Computed values

AgCuAl2 in P-6m2, +3% biaxial strain in the (10-10) plane | DFT (PBEsol) | density of states within about 0.2 eV of the Fermi level 0.266 states/eV per atom | mean Fermi velocity 8.490 10⁵ m/s | energy relative to the unstrained cell 16.28 meV/atom | mean in-plane stress, positive in tension 5.639 GPa
vanadium nitride in Fm-3m, on the lattice of NbN | DFT (PBE) | mean distance to the nearest neighbour 2.212 Å | mean distance from the V site to its 6 nearest neighbours 2.212 Å
cubic perovskite SrNbO3 in Pm-3m, +2.4% uniaxial strain along [111], other dimensions held | DFT (PBEsol) | energy relative to the unstrained cell 5.593 meV/atom | uniaxial stress, positive in tension 6.067 GPa
MnAu2 in I4/mmm | DFT (PBEsol) | density of states within about 0.2 eV of the Fermi level 0.314 states/eV per atom | mean Fermi velocity 8.092 10⁵ m/s | spin polarisation near the Fermi level -0.45 % | largest spin moment on one atom 3.698 μB [lab value: ordered moment 3.04 μB (tetragonal, for Mn, 290 K)]
Ge5C3 in P3m1 | DFT (PBEsol) | volume 15.4 Å³ per atom
KNbS3 in R3m | DFT (PBEsol) | density 3.315 g/cm³ | mean distance to the nearest neighbour 2.498 Å | lattice constant a 6.827 Å | lattice constant c 8.497 Å | mean distance from the S site to its 2 nearest neighbours 2.450 Å
ZrAl4Nb3N8 in R3m, at 10 GPa | DFT-LDA | volume 9.1 Å³ per atom
ordered Sc0.5In0.5N in P3m1 | DFT (PBEsol) | lowest optical phonon at the zone centre (negative if imaginary) 121.5 cm⁻¹ | mean electronic relative permittivity 6.943
ordered Cd2P3I0.5Cl0.5 in C2, +0.8% biaxial strain in the (010) plane | CHGNet 0.3.0 (machine-learned potential) | volume 24.4 Å³ per atom
ordered Hg0.5Zn0.5Se in P3m1 | DFT (PBE) (remark: doubtful) | shear modulus (Hill average) 17.16 GPa | Young's modulus (Hill average) 45.99 GPa | elastic constant C11 67.46 GPa | elastic constant C12 38.41 GPa | elastic constant C13 31.81 GPa | elastic constant C33 93.47 GPa
ordered Hf0.25Zr0.5Ti0.25N in Cmme | PET-MAD-S 1.6 (machine-learned potential) | bulk modulus 220 GPa
lambda-tantalum pentoxide in Pbam, at 10 GPa | DFT (PBE) (remark: doubtful: it includes the strain energy of another functional's geometry) | enthalpy relative to the I4/mmm structure -480.6 meV/atom
anatase HfO2 in I41/amd | DFT (PBE) | calculated smallest direct gap 4.736 eV [lab value: HfO2 (monoclinic, P21/c): smallest direct gap 5.61 eV (powder, 300 K, diffuse reflectance)]
ordered CdS0.5Se0.5 in R3m, +3% biaxial strain in the (0001) plane | DFT (PBEsol) | energy relative to the unstrained cell 12.94 meV/atom | mean in-plane stress, positive in tension 2.685 GPa
orthorhombic CrVO4 in Cmcm, +2.4% biaxial strain in the (010) plane | PET-OMat-S (machine-learned potential) (remark: not the ground state) | volume 12.6 Å³ per atom [lab value: unstrained CrVO4 (Cmcm): volume 11.38 Å³/atom (diffraction)]
cesium thallium trichloride in Fm-3m | r2SCAN meta-GGA | lattice constant a 11.16 Å | density 4.234 g/cm³ | mean distance to the nearest neighbour 2.913 Å